At the PBEsol level, AsCaMg<sub>2</sub>Sb (P3m1, #156) shows a cell volume per atom of 25.3 Å³ per atom. At the LDA level, a neutral Va<sub>Hf</sub> center (16-fold site) in Hf<sub>2</sub>RuSi<sub>2</sub> (C2/m, #12) (simulation box of 30 atoms) shows an electronic DOS in a window of about ±0.4 eV centered on the Fermi energy of 0.538 states/eV per atom. According to vdW-DF2, the (001) Bi<sub>4</sub>Pt<sub>2</sub>Rh surface (C2/m, #12) (slab thickness = 6.1 Å) has a work function φ of 4.08 eV. According to r²SCAN, a Cd<sub>In</sub> center in C<sub>2</sub>Hf<sub>4</sub>InZn (P-6m2, #187) (on 1 of 4 sublattice sites) has an electronic DOS in a window of about ±0.4 eV centered on the Fermi energy of 0.465 states/eV per atom. According to vdW-DF2, the (100) CoMoNi<sub>2</sub>Si<sub>5</sub> surface (I-4m2, #119) (slab thickness = 7.5 Å) has an electronic DOS in a window of about ±0.2 eV centered on the Fermi energy of 0.568 states/eV per atom. According to r2SCAN+rVV10, Fe<sub>2</sub>Ni<sub>3</sub> (C2/m, #12) has a total magnetic moment per atom of 1.59 μB/atom. In experiments on Fe0.4Ni0.6 (alloy, Fm-3m), the saturation moment per atom is 1.5 μB (magnetisation). According to r2SCAN+SOC, a Pb<sub>Si</sub> center (9-fold site) in BaRh<sub>6</sub>Si<sub>4</sub> (P-6m2, #187) (on 1 of 12 sublattice sites) has an electronic DOS in a window of about ±0.4 eV centered on the Fermi energy of 0.367 states/eV per atom. According to HSE06, the (010) AuBaSbSe<sub>3</sub> surface (P2<sub>1</sub>/m, #11) (slab thickness = 4.1 Å) has an ionization potential of 5.20 eV.